First-principles data

Within DFT-PBE, fluorite CdF₂ in Fm3̄m, No. 225 is found to have a total (electronic + ionic) dielectric constant of 9.1. In experiments on it, the static permittivity is 8.33 (fluorite, 298 K). Within DFT-r2SCAN, NaSnP in P63mc (+3% biaxial strain in the (10-10) plane) is found to have a lowest optical-branch frequency at the BZ center (negative for an imaginary mode) of 27.83 cm^-1, an average electronic part of the relative permittivity of 8.971 and an orientationally averaged refractive index in the long-wavelength limit of 2.995. Within MACE-MPA-0 (machine-learned potential), NiPtFe₂ in C2/m, No. 12 is found to have a ΔEf of -0.07 eV/atom. PbBa₂O₄ in Pbam, No. 55 (lattice parameters set to Sr₂PbO₄ values) was studied in DFT-r2SCAN, where its calculated energy band gap equals 1.78 eV. As measured, PbBa2O4 (I4/mmm) has an optical gap of 1.45 eV (from a Tauc plot, at an unstated temperature, by diffuse reflectance, on a powder). Sn₂Zn₃Pt₃ in Pm, No. 6 ([010], [100] shear strain component = +1.2%) was studied in BLYP (remark: doubtful: it relaxed to a cell whose proportions differ from the given one's by over 8%), where its D(E) averaged from about 0.2 eV below to about 0.2 eV above EF equals 0.331 states/eV per atom, its energy relative to the unstrained structure equals 0.391 meV/atom and its tangential stress equals 0.530 GPa. Within DFT-PBEsol, PbCaF₄ in R3̄m, No. 166 (under biaxial strain of +2% in the (0001) plane, other dimensions fixed) (remark: without LO-TO splitting) is found to have a highest-frequency Γ mode without LO–TO splitting of 308 cm^-1. Within GFN1-xTB (tight binding), ordered GaP₀.₈As₀.₂ in R3m, No. 160 is found to have an average volume per atom of 22.8 Å³ per atom. BiSb₃Se₃Te₃ in R3m, No. 160 (+1.6% uniaxial deformation along [100]) was studied in PBE+D3(BJ), where its average volume per atom equals 29.4 Å³ per atom. VNF in Cmmm, No. 65 (lattice parameters set to NbNF values) was studied in DFT-HSE06, where its calculated energy band gap equals 0.00 eV. Within DFT-PBEsol, LaCuOSe in P4/nmm (-2% biaxial strain in the (110) plane) is found to have a calculated energy band gap of 1.45 eV. In the lab, unstrained LaCuOSe (P4/nmm) shows a band gap of 2.8 eV (powder, diffuse reflectance absorption edge). Within DFT-PBEsol, KAlRu2O6 in Imm2 (-0.5% biaxial strain in the (001) plane) (remark: doubtful: the average over energy may be far from the value at the Fermi level itself, and can even change the other way) is found to have a D(E) averaged from about 0.2 eV below to about 0.2 eV above EF of 0.643 states/eV per atom. Within TPSS, Cd6SeSTe4 in P3 is found to have a reciprocal of the direction-averaged inverse hole effective mass of 0.215 m₀. Within PBE+D3(BJ)+SOC, a sheet of InS (+2.4% uniaxial strain along a shortest lattice vector) is found to have an energy relative to the unstrained structure of 3.031 meV/atom and a 2D uniaxial stress σ (positive in tension) of 1.193 N/m. Within MACE-MPA-0 (machine-learned potential), IrPt₃Si₄ in Pm, No. 6 (ε_biax = -1.5% in the (001) plane) is found to have an energy relative to the unstrained structure of 6.526 meV/atom and an average of the two in-plane principal stresses (tension taken as positive) of -4.737 GPa. ordered W₀.₅Mo₀.₅ in R3̄m, No. 166 (at 6 GPa) was studied in LAK, where its calculated energy band gap equals 0.00 eV. NiCo₃C₂ in Pm, No. 6 (ε_biax = -1.2% in the (001) plane) was studied in RPBE, where its average volume per atom equals 9.4 Å³ per atom. PbGe in F4̄3m, No. 216 was studied in DFT-PBEsol, where its ΔEf equals 0.28 eV/atom. Within DFT-PBEsol, RuFe2Ni in P4/mmm is found to have a ΔEf of 0.16 eV/atom. Sn2SSe3 in P3m1 was studied in DFT (LDA), where its calculated energy band gap equals 0.31 eV. Rh₂Ba in Fd3̄m, No. 227 was studied in MACE-MPA-0 (machine-learned potential), where its bulk modulus B equals 91 GPa. Within rev-vdW-DF2, FeMnSe₂ in P4̄m2, No. 115 is found to have a ΔEf of -0.29 eV/atom. ordered NaTa₀.₅Nb₀.₅O₃ in R3, No. 146 (ε_biax = +0.75% in the (0001) plane) was studied in PET-OMat-S (machine-learned potential), where its average volume per atom equals 13.6 Å³ per atom. Within DFT-PBEsol, TlCu₂Se₂O₁₀ in C2/m, No. 12 (ε_biax = +1.5% in the (001) plane) (remark: doubtful) is found to have an energy relative to the unstrained structure of 0.119 meV/atom and an average of the two in-plane principal stresses (tension taken as positive) of 0.585 GPa. Within PET-OMat-S (machine-learned potential), YLaO₃ in P3̄m1, No. 164 is found to have an average volume per atom of 15.2 Å³ per atom. MgZnO2 in C2/m was studied in DFT (LDA), where its calculated energy band gap equals 2.06 eV. In experiments on MgZnO2 (alloy, P63mc), the band gap is 4.5 eV (film). Within DFT (LDA), ordered Al₀.₅Ga₀.₅N in P3m1, No. 156 is found to have a calculated smallest valence-to-conduction band gap at the same k-point of 2.884 eV. rock-salt TiC (+2% uniaxial deformation along [001]) was studied in DFT-PBEsol, where its D(E) averaged from about 0.2 eV below to about 0.2 eV above EF equals 0.152 states/eV per atom, its average Fermi velocity equals 5.617 10⁵ m/s, its energy relative to the unstrained structure equals 5.265 meV/atom and its stress along the uniaxial loading direction (positive for tension) equals 9.205 GPa. Within DFT-PBE, ordered Sn₀.₅Ge₀.₅O₂ in Cmmm, No. 65 (+1.5% strain along [010], no Poisson relaxation) is found to have a mean NN distance of 1.956 angstrom, a minimum first-shell coordination distance d_min of O of 1.913 angstrom and a longest O bond length in the first coordination shell of 2.143 angstrom. cubic perovskite VCaO₃ was studied in PBE+U, where its magnetization M equals 0.20 Bohr magnetons per atom. HfGeO4 in Cmmm was studied in DFT (LDA), where its aggregate shear-wave velocity VS equals 3.751 km/s and its elastic Debye temperature θD equals 564.1 K. tetragonal PbTiO3 in P4mm (+2% biaxial strain in the (001) plane, other dimensions held) was studied in WC, where its calculated smallest valence-to-conduction band gap at the same k-point equals 2.180 eV. ZnPbS₂ in Cm, No. 8 (ε_biax = -1.5% in the (010) plane) was studied in DFT-PBEsol, where its a-axis length equals 12.68 angstrom, its unit-cell edge length b equals 3.766 angstrom, its c lattice constant equals 3.943 angstrom, its density ρ equals 5.952 g/cm³, its mean NN distance equals 2.404 angstrom and its minimum first-shell coordination distance d_min of Zn equals 2.232 angstrom.